DFT results

LiAlBr4 (Cmmm), (100) surface, 12.6 Å film; DFT (PBEsol); ionization potential 6.2 eV
MgZnO2 (P3m1), (11-20) surface, 9.8 Å film; DFT (r2SCAN); ionization potential 6.0 eV
zinc-blende gallium nitride, (110) surface plane, 7.9 Å thick; PBEsol+D3(BJ); ionization potential 5.8 eV; vs expt.: GaN (P63mc): ionisation energy 7.5 eV (p-type; sum of electron affinity and band gap)
diamond cubic tin, (110) surface plane, 4.7 Å thick hydrogen-passivated film; rVV10; ionization potential 5.0 eV
potassium lutetium tetrafluoride (No. 166), (11-20) surface plane, 7.7 Å thick; optB88-vdW; ionization potential 7.4 eV
zinc-blende Si0.5Ge0.5, (110) surface plane, 3.9 Å thick hydrogen-passivated film; HSE06@PBE; ionization potential 5.4 eV
ordered InP0.8As0.2 (No. 160), (11-20) surface plane, 8.5 Å thick; PBE0+D3(BJ)-ATM; ionization potential 5.9 eV
ordered GeAs0.5P0.5, free-standing 2D crystal; DFT (PBE); ionization potential 5.5 eV
zinc-blende cadmium telluride, (110) surface plane, 11.4 Å thick; HSE06@PBE; ionization potential 5.6 eV; vs expt.: ionisation energy 5.8 eV ((110) face)
Mo3Se2STe3, free-standing 2D crystal; DFT (PBEsol) (remark: doubtful); ionization potential 4.8 eV
GeSb2S2Te2 (No. 160), free-standing 2D crystal, number of layers: 1; DFT (LDA) (remark: doubtful); ionization potential 5.2 eV
In8Se4TeS3, sheet; hybrid DFT (HSE06); ionization potential 6.5 eV
AlBN2 (No. 160), (11-20) surface plane, 4.3 Å thick; HSE06@PBE; ionization potential 5.7 eV
WMoS2Se2 (No. 8), free-standing 2D crystal, number of layers: 1; PBE+D3(BJ); ionization potential 5.4 eV
LiBC5, slab model of the (010) surface, t_film ≈ 12 Å, surface ∥ parent {10-10}_hex; DFT (LDA); ionization potential 5.5 eV
ordered Zr0.75Ti0.25Se2 (No. 25), free-standing 2D crystal, number of layers: 1; DFT (r2SCAN) (remark: doubtful); ionization potential 6.1 eV
ordered Sn0.5Ge0.5S2, free-standing 2D crystal; HSE06@PBE; ionization potential 6.6 eV
lanthanum lutetium oxide (No. 156), (11-20) surface plane, 3.8 Å thick; LAK; ionization potential 4.9 eV
Al2NP (No. 156), (11-20) surface plane, 6.9 Å thick; HSEsol; ionization potential 5.8 eV
r-BN (R3m), sheet, 1 layer; rev-vdW-DF2; ionization potential 6.0 eV
W2Se3S (Cm), sheet, 2 layers; DFT (LDA) (remark: doubtful); ionization potential 5.5 eV
InTe (P63/mmc), sheet, 2 layers; r2SCAN+D3(BJ); ionization potential 5.3 eV
Ga3Se2S (No. 8), free-standing 2D crystal, N = 2 layers; PBE+D3(BJ); ionization potential 5.6 eV
ordered Sb2Te0.25S2.75, free-standing 2D crystal; HSE06@PBE (remark: doubtful); ionization potential 5.4 eV
Ga2AlPAs2 (I-4m2), (100) surface, 7.9 Å film; HSE06@PBE; ionization potential 5.6 eV
germanium selenide, Pb substitutional on Ge (Pb_Ge) in a sheet, site fraction 1/16; HSE06@PBE (remark: doubtful); ionization potential 4.3 eV
GaAl3AsSb3 (No. 160), (11-20) surface plane, 10.8 Å thick; r2SCAN+rVV10; ionization potential 5.1 eV
molybdenum disulfide, neutral S-on-Mo antisite (S_Mo) in a sheet, calculated in a cell of 36 atoms; HSE06@PBE; ionization potential 5.6 eV
Zn3S2Se (No. 44), (100) surface plane, 7.7 Å thick; DFT (LDA); ionization potential 6.1 eV
ordered In0.5Ga0.5Te, free-standing 2D crystal; hybrid DFT (HSE06); ionization potential 5.7 eV
Mo3SSe3Te2, neutral Se vacancy (V_Se) (site 2 of 3) in a sheet, calculated in a cell of 27 atoms; revPBE (remark: doubtful); ionization potential 5.0 eV
HfGeO4 (Cmmm), (100) surface, 13.1 Å film; HSE06@PBE; ionization potential 9.1 eV